First-principles data

## InBi2SbTe6, 2D sheet, biaxially strained in plane by +2%
optB88-vdW results
computed E_gap: 0.60 eV

## Sn2ZnMgO6 (R3, No. 146)
PBEsol results
remark: doubtful: it includes the strain energy of another functional's geometry
formation energy: -1.88 eV/atom

## MgZn4O5 (R3m), at 20 GPa
PBEsol results
atomic volume: 10.6 Å3/atom

## CdSb-type zinc monoantimonide, P = 8 GPa
PBEsol results
atomic volume: 21.3 Å3/atom
measured: ZnSb (Pbca) at ambient pressure: volume = 24.41 Å³/atom (diffraction)

## pyrochlore calcium pyroniobate, +1% biaxial strain in (110), no Poisson relaxation
PBEsol results
average nearest-neighbour interatomic distance: 2.055 Å
shortest bond length from Ca to its first coordination sphere: 2.263 Å
largest Ca–ligand distance in the first coordination shell: 2.271 Å

## BiRuO3 (R3c), +2% biaxial strain in the (11-20) plane
PBEsol results
atomic volume: 12.0 Å3/atom

## WTeO6 (R-3, No. 148), +1% (0001) biaxial strain
HSE06@PBE results
computed smallest valence-to-conduction band gap at the same k-point: 3.309 eV

## rutile TiO2 (P42/mnm)
HSE06 results
computed E_gap: 3.21 eV
measured: band gap = 3.06 eV (rutile, direct)